According to MACE-MPA-0 (machine-learned potential), FeCo3Ni3 in P63/m (-3.6% biaxial strain in the (0001) plane, other dimensions held) has an E_strained − E_unstrained of 50.09 meV/atom and a direction-averaged in-plane stress σip (positive for tension) of -22.70 GPa.
According to r²SCAN+SOC, GdNiO2 in P4/mmm (at 8 GPa) has a density of states N(E) averaged over approximately EF ± 0.2 eV of 0.129 states/eV per atom, a maximum atom-resolved spin moment of 6.734 Bohr magnetons and a magnitude of the largest atomic orbital magnetic moment of 0.057 Bohr magnetons.
According to DFT-r2SCAN, CrZr₂HfC₄ in #1 (P1 site ordering) has a mean atomic volume of 12.1 Å³/atom.
At the DFT-r2SCAN level, Ga₃AlAu₂Cu₂Ta₁₆ in #97 (at a pressure of 1.5 GPa) shows a mean atomic volume of 16.9 Å³/atom.
At the DFT-PBEsol level, Mn5C3 in I4/mcm (on the lattice of Mn5B3) (remark: doubtful: a control may not isolate what it is meant to, or may not be quite as described) shows a bulk modulus of 115 GPa.
According to DFT-r2SCAN, PtAg5 in C2/m (remark: doubtful: two programs disagree under PBEsol) has a ⟨dNN⟩ of 2.854 Å, a lattice constant a of 9.556 Å, a lattice parameter c of 8.160 Å and a ⟨d⟩ from the Ag site to its 12 NNs of 2.881 Å.
Experimentally, C18H10Cl2O2S2 (P-1) has an optical gap of 2.08 eV (295 K, optical spectroscopy). At the r²SCAN0 level, C₁₈H₁₀Cl₂O₂S₂ in #2 shows a calculated direct band gap of 2.846 eV.
At the PET-MAD-S 1.6 (machine-learned potential) level, Y2ZrIr3 in P4/mmm shows a frequency of the lowest Γ-point optical mode (negative values denote imaginary frequencies) of 51.63 cm⁻¹.